DFT (PBEsol) run on Pt5P2 in C2/c, (001) surface, 11.0 Å film finished: calculated band gap = 0.00 eV
DFT (r2SCAN) run on Li2MgI4 in Cmmm, No. 65, point defect V_Li^{0}, 42-atom supercell, referenced to the pure elements finished: defect formation energy = 3.57 eV
DFT (r2SCAN) run on rutile MoO2 in P4_2/mnm, No. 136 finished: lattice constant a = 4.916 Å, lattice constant c = 2.706 Å, density = 6.499 g/cm³, mean distance to the nearest neighbour = 1.956 Å, shortest distance between two atoms = 1.956 Å [measured: a = 4.847, c = 2.814 Å (diffraction); MoO2 (distorted rutile, P21/c): density 6.47 g/cm³]
DFT (PBEsol) run on AgBiSTe in P4/nmm, (100) surface, 9.4 Å film finished: surface energy = 0.21 J/m²
r2SCAN+rVV10 run on BaCaPt in P4/nmm, No. 129 finished: volume = 30.6 Å³ per atom
DD-RSH-CAM run on 15R-SiC in R3m, No. 160, point defect Cr_Si (site 5 of 5), site fraction 1/35 finished: calculated widest gap near the Fermi level = 2.843 eV, calculated gap between filled and empty levels = 2.843 eV, net spin moment of the cell = 2 μB, largest spin moment on one atom = 2.199 μB [measured: undoped SiC (15R, R3m): band gap 3.0 eV (indirect)]
hybrid DFT (HSE06) run on Ti4Ge2SnPb in P2/m, No. 10 (remark: doubtful: the cells may differ in a second way, such as a distortion that only some of them made, so their differences needn't come from the stated change) finished: density of states within about 0.4 eV of the Fermi level = 0.388 states/eV per atom
r2SCAN+D3(BJ) run on La2GeI2 in R-3m, sheet, 3 layers finished: ionization potential = 5.06 eV
hybrid DFT (HSE06) run on Ta15Sc2Nb13C15 in Cm, far pair finished: density of states within about 0.4 eV of the Fermi level = 0.298 states/eV per atom
DFT (PBEsol) run on Sn7Si5 in Cm finished: bulk modulus = 48 GPa
DFT (r2SCAN) run on Zr2CoGe2(010) in C2/m, No. 12, 3.9 Å thick finished: surface energy = 2.07 J/m²
DFT (r2SCAN) run on ScTiCu4Al2 in Fddd, No. 70, point defect Zr_Sc, site fraction 1/4 finished: density of states within about 0.4 eV of the Fermi level = 0.319 states/eV per atom
DFT (LDA) run on TiMnCoSn in F-43m, No. 216 finished: calculated gap between filled and empty levels = 0.018 eV
PET-OMat-S (machine-learned potential) run on Sc2ZrCoCu2Al3 in Amm2, No. 38 (remark: without LO-TO splitting) finished: top optical phonon = 321 cm⁻¹
MEAM (force field) run on Mn2Fe5 in P-1, No. 2 finished: volume = 11.9 Å³ per atom
DFT (r2SCAN) run on RuNiAl12 in Amm2, No. 38, point defect H_i^{0}, simulation box of 28 atoms finished: largest shift of a host atom = 0.158 Å
DFT (PBEsol) run on L10 CoPt in P4/mmm, No. 123, point defect Mn_Co, with 6.25% manganese finished: density of states within about 0.4 eV of the Fermi level = 1.173 states/eV per atom, spin polarisation near the Fermi level = -48.37 %, net spin moment of the cell = 37.25 μB, largest spin moment on one atom = 3.358 μB
DFT (r2SCAN) run on ScZrSi in P4/nmm, No. 129, point defect V_Si^{0}, simulation box of 24 atoms finished: mean outward shift of the defect site's first shell of neighbours = 0.056 Å, largest shift of a host atom = 0.149 Å
DFT (PBEsol) run on Cd2ZnS2Te in Imm2, No. 44 finished: volume = 25.6 Å³ per atom
DFT (r2SCAN) run on AgIn3As2Se2 in P-4m2, No. 115 finished: lattice constant a = 4.289 Å, lattice constant c = 12.31 Å
PET-OMAD-S+D3(BJ) (machine-learned potential) run on ordered In0.6Al0.4As0.2Sb0.8 in C2, No. 5 finished: lowest optical phonon at the zone centre (negative if imaginary) = 48.61 cm⁻¹
Stillinger-Weber (force field) run on ordered Cd0.75Hg0.25Te in Amm2, No. 38 finished: energy of mixing from CdTe and HgTe in the P42/mnm structure = -0.338 meV/atom
PET-MAD-S 1.6 (machine-learned potential) run on Y3AuAl3Ge2(10-10) in P-62m, No. 189, 12.1 Å thick finished: surface energy = 1.11 J/m²
DFT (PBEsol) run on CaCuBi(110) in F-43m, No. 216, 11.6 Å thick finished: calculated band gap = 0.00 eV
DFT (r2SCAN) run on CdCN2(11-20) in R-3m, No. 166, 5.3 Å thick finished: electron affinity = 2.60 eV
DFT (r2SCAN) run on Ca6Pd2Ge in P31m finished: lattice constant a = 7.817 Å, lattice constant c = 4.686 Å
hybrid DFT (HSE06) run on Ir3Rh, (0001) thin film, thickness ~11 Å, Zn replacing the outermost Ir atoms finished: work function = 4.63 eV
PET-OMat-S (machine-learned potential) run on PdPt5CoAl2 in Fmm2, No. 42 finished: volume = 14.6 Å³ per atom
MS0 run on Au8Ag in I4/mmm, (110) surface, 12.2 Å film (remark: doubtful: it includes the strain energy of another functional's geometry) finished: surface energy = 1.10 J/m²
DFT (r2SCAN) run on Ba5Mg4Ga, (110) thin film, approximately 9 Å thick, {110} in cubic notation, with aluminum replacing the outermost gallium finished: work function = 2.57 eV
PET-MAD-S 1.6 (machine-learned potential) run on trigonal Ti2C in R-3m, No. 166, point defect N_C, site fraction 1/12 finished: substitution energy = -2.08 eV
DFT (r2SCAN) run on SnCdHg2Se4 in I-42m, No. 121 finished: energy of formation = -0.32 eV per atom